Computed values

When GaAl2P2As [Cm] is calculated with PBE, the minimum distance from Ga to its nearest neighbors is 2.387 Å and the maximum distance from Ga to its first-shell neighbors is 2.461 Å. We ran GFN1-xTB (tight binding) on InGaAlP3 [Imm2] and found that its Debye temperature ΘD from the average sound velocity is 350.8 K. When CoPt [Pm-3m] is calculated with RPBE, the magnetic moment per atom is 1.17 μ_B/atom. In experiments on CoPt (P4/mmm), the net moment is 1.2 μB/atom. We ran PET-OMat-S (machine-learned potential) on a sheet of CoCl2 and found that its lowest zone-center optical phonon frequency (negative if imaginary) is 140.9 cm^-1. When silica (SiO2) [C2221] is calculated with PBEsol, the mean atomic volume is 15.2 Å³/atom. In experiments on it, the volume is 15.08 Å³/atom (diffraction). When ordered Sn0.5625Si0.4375 [Cm] (ε_biax = +2.4% in the (001) plane) is calculated with LDA, the mean atomic volume is 27.3 Å³/atom. When Mn6IrPt [P-6m2] (+0.5% biaxial strain in the (0001) plane) is calculated with vdW-DF-C09, the electronic density of states at the Fermi level N(EF) is 0.770 states/eV per atom. We ran rev-vdW-DF2 on RuAsBr [P-6m2] and found that its mean atomic volume is 20.5 Å³/atom. We ran PBEsol on SrPb2Si2 [P-3m1] (with the lattice vectors of SrAl2Si2) and found that its average nearest-neighbour interatomic distance is 2.683 Å and its Pb-site bond length averaged over the 4 nearest neighbours is 2.784 Å. When TiZr2Al [R-3m] (under uniaxial strain of +1.6% in the [11-20] direction) is calculated with SevenNet-0 (machine-learned potential), the ΔE vs. the undeformed cell is -0.114 meV/atom and the axial stress under uniaxial loading (tensile positive) is -0.111 GPa. When a sheet of IrO2 is calculated with r2SCAN+rVV10, the D(E) averaged from about 0.2 eV below to about 0.2 eV above EF is 0.840 states/eV per atom. When ordered Ga0.5Al0.5BN2 [Cm] (ε_biax = +1.2% in the (001) plane) is calculated with PBEsol, the maximum distance from N to its first-shell neighbors is 1.851 Å and the strain perpendicular to the (001) plane is -0.633 %.